We ran hybrid DFT (HSE06) on SrYNaSe3 (#63) (remark: doubtful: it includes the strain energy of another functional's geometry) and found that its E_f is -1.83 eV/atom.
When Pb2Zn2SeTe3 (#25) is calculated with DFT (r2SCAN), the E_f is -0.37 eV/atom.
When Pd6Se (#166) is calculated with PET-OMat-S (machine-learned potential), the E_f is -0.05 eV/atom.
We ran PET-MAD-S 1.6 (machine-learned potential) on ZrMo7 (#123) and found that its E_f is -0.01 eV/atom.
We ran PET-OMat-S (machine-learned potential) on Ta2CoB2 (#71) and found that its E_f is -0.66 eV/atom.
We ran PET-OMat-S (machine-learned potential) on Ti3TaAl2N2 (#187) and found that its E_f is -1.09 eV/atom.
We ran MS1 on SrRh2SiGe (#8) (remark: doubtful: it includes the strain energy of another functional's geometry) and found that its E_f is -0.84 eV/atom.
We ran optB86b-vdW on PuOs2Ge2 (#139) (remark: doubtful: it includes the strain energy of another functional's geometry) and found that its E_f is -0.25 eV/atom.
We ran DFT (r2SCAN) on Y2RuNiGe4 (#38) and found that its E_f is -0.68 eV/atom.
We ran rev-vdW-DF2 on AuTlI4 (C2/m) and found that its E_f is -0.53 eV/atom.
We ran PET-OMat-S (machine-learned potential) on MoCo3Si5 (P3m1) and found that its E_f is -0.38 eV/atom.
We ran PET-OMAD-S (machine-learned potential) on Ta8Zn (#139) and found that its E_f is 0.04 eV/atom.
We ran RPA@r2SCAN on Ga3AlN2P2 (#6) and found that its E_f is -0.52 eV/atom.
When Mg2Be2S3Te (Pmmm) is calculated with r2SCAN+rVV10 (remark: doubtful: it includes the strain energy of another functional's geometry), the E_f is -0.87 eV/atom.
When Mg3Hg2ZnTe6 (#8) is calculated with DFT (PBEsol), the E_f is -0.52 eV/atom.
We ran vdW-DF2 on IrGe (#62) and found that its E_f is -0.19 eV/atom. Experimentally, it has a formation enthalpy of -66.21 kJ/mol (direct synthesis calorimetry).